{"formula": "CoNiSi4", "sg": "R-3m, rhombohedral", "case": "ruthenium-for-cobalt substitution (Ru_Co), site fraction 1/4", "xc": "SCAN", "density of states within about 0.4 eV of the Fermi energy [states/eV per atom]": 0.209}
{"formula": "NiSi2(111)", "sg": "Fm-3m, cubic", "case": "9.3-Å-thick slab", "xc": "LDA", "work function [eV]": 4.68, "experiment": "NiSi2 (Fm-3m): work function = 5.03 eV"}
{"formula": "HfTiMo2Si4", "sg": "C2/m, monoclinic", "xc": "r²SCAN", "V/N [Å³ per atom]": 15.3}
{"formula": "fluorite-type PtSn2", "sg": "Fm-3m, cubic", "case": "neutral platinum vacancy (V_Pt), Sn-rich case, periodic cell with 24 atoms", "xc": "PET-OMat-S (machine-learned potential)", "ΔEf [eV]": 0.47}
{"formula": "NiAs2(111)", "sg": "Fm-3m, cubic", "case": "10.2-Å-thick slab", "xc": "LDA", "work function [eV]": 4.94}
{"formula": "D019 Fe3Ga", "xc": "PBEsol", "V/N [Å³ per atom]": 11.5, "experiment": "Fe3Ga (Pm-3m): volume = 12.67 Å³/atom (diffraction)"}
{"formula": "AlCu", "case": "(100)-cut slab, thickness ~11 Å, Ti replacing the outermost Al atoms", "xc": "r²SCAN", "remark": "doubtful", "work function [eV]": 3.99}
{"formula": "ZrO2", "sg": "P42/nmc, tetragonal", "xc": "HSE06", "calculated lowest direct band-gap energy E_dir [eV]": 5.814, "experiment": "ZrO2 (tetragonal, P42/nmc): smallest direct gap = 5.87 eV (film, nanostructure, 5 nm layers in Al2O3 nanolaminate, Al2O3 absorption subtracted, optical transmission and reflection)"}
{"formula": "CsRbCl2", "sg": "P4/mmm, tetragonal", "xc": "PET-OMat-S (machine-learned potential)", "K0 [GPa]": 13}
{"formula": "beta-Sn3N4", "xc": "PET-OMAD-S+D3(BJ) (machine-learned potential)", "formation energy [eV per atom]": 0.13}
{"formula": "BiSbS3", "sg": "C2/m, monoclinic", "xc": "PBE+D3(BJ)", "V/N [Å³ per atom]": 24.6}
{"formula": "HfSiC2", "sg": "R3m", "case": "(11-20) surface, 6.6 Å film", "xc": "LDA", "valence band maximum below the vacuum level [eV]": 4.08}
{"formula": "SiO2", "sg": "P6222", "xc": "PBEsol", "conduction-band effective mass [mₑ]": 0.52, "experiment": "SiO2 (amorphous): electron mass = 0.5 m_e (film, tunnelling effective mass, thermally grown thin oxide, Fowler-Nordheim tunnelling)"}
{"formula": "AgI-IV", "case": "2D form, 3-layer slab", "xc": "PBE+D3(BJ)", "cleavage energy Ecl [J/m^2]": 0.33}
{"formula": "ZnGeAs2", "sg": "R3m", "case": "neutral Li interstitial, 28-atom cell", "xc": "PBEsol", "largest host-atom relaxation distance [Å]": 0.066}
{"formula": "Pt2Pd3", "sg": "C2/m", "xc": "PBE", "V/N [Å³ per atom]": 15.4}
{"formula": "PdNiGe2(100)", "sg": "Pmn21, orthorhombic", "case": "3.5-Å-thick slab", "xc": "PBEsol", "work function [eV]": 4.87}
{"formula": "In4PAs2Sb", "sg": "R3m", "case": "neutral P vacancy, 32-atom cell, from the pure elements", "xc": "PBE+D3(BJ)", "remark": "doubtful: it includes the strain energy of another functional's geometry", "ΔEf [eV]": 1.66}
{"formula": "NaCl-type SnTe(110)", "case": "11.3-Å-thick slab", "xc": "r²SCAN", "work function [eV]": 4.40, "experiment": "SnTe (cubic, Fm-3m): work function = 5.4 eV (298 K)"}
{"formula": "Zn2SSe", "sg": "Pmc21", "case": "(010) surface, 13.7 Å film", "xc": "PBE0@PBE", "calculated lowest direct band-gap energy E_dir [eV]": 3.381}
{"formula": "InGaSe2", "sg": "P3m1, trigonal", "case": "2D form, 3-layer slab", "xc": "LDA", "remark": "doubtful", "valence band maximum below the vacuum level [eV]": 5.44}
{"formula": "ZrWS3Se", "sg": "P3m1", "case": "neutral S-on-Se antisite, 24-atom cell, from the pure elements", "xc": "PET-MAD-S 1.6 (machine-learned potential)", "remark": "doubtful: it includes the strain energy of another functional's geometry", "ΔEf [eV]": -0.49}
{"formula": "GeSi5N8", "sg": "Pm", "case": "In substituting for Si (site 5 of 5), 1 in 15", "xc": "PET-OMat-S (machine-learned potential)", "energy of substitution [eV]": 5.01}
{"formula": "CuAgBr2", "sg": "P-4m2", "xc": "PET-MAD-S 1.6 (machine-learned potential)", "K0 [GPa]": 40}
{"formula": "WMoSe4", "sg": "P-6m2, hexagonal", "case": "neutral selenium vacancy (V_Se) (next to 3 Mo), 24-atom host supercell", "xc": "PBE+D3(BJ)", "average outward displacement of the defect's nearest neighbors [Å]": -0.046, "largest host-atom relaxation distance [Å]": 0.056}
{"formula": "rock-salt VC", "sg": "Fm-3m", "case": "(001) surface, 4.1 Å film", "xc": "WC", "density of states within about 0.2 eV of the Fermi energy [states/eV per atom]": 0.495}
{"formula": "Ag2Cu3Cl4Br", "sg": "R3m, rhombohedral", "xc": "PET-OMat-S (machine-learned potential)", "polycrystalline shear modulus in the Voigt-Reuss-Hill approximation [GPa]": 8.63, "E_Hill [GPa]": 24.12, "elastic stiffness c11 [GPa]": 48.63, "elastic stiffness c12 [GPa]": 30.29, "elastic stiffness c13 [GPa]": 33.11, "elastic stiffness c33 [GPa]": 73.34}
{"formula": "ScTaPd2Sn2", "sg": "R3m, rhombohedral", "xc": "MACE-MPA-0 (machine-learned potential)", "K0 [GPa]": 120}
{"formula": "LiAsSe2", "sg": "C2/m", "case": "(110) surface, 10.8 Å film", "xc": "r²SCAN", "remark": "doubtful: the cells may differ in a second way, such as a distortion that only some of them made, so their differences needn't come from the stated change", "valence band maximum below the vacuum level [eV]": 5.43}
{"formula": "KAgSb2S4", "sg": "C2", "case": "(100) surface, 17.1 Å film", "xc": "r2SCAN+D4", "remark": "doubtful: it includes the strain energy of another functional's geometry", "surface formation energy [J/m^2]": 0.15}
{"formula": "L11 PtCu", "sg": "R-3m", "case": "(10-10) surface, 4.7 Å film", "xc": "PBE", "surface formation energy [J/m^2]": 1.78}
{"formula": "ScIn2N3", "sg": "Cmc21, orthorhombic", "xc": "PET-OMat-S (machine-learned potential)", "V/N [Å³ per atom]": 15.6}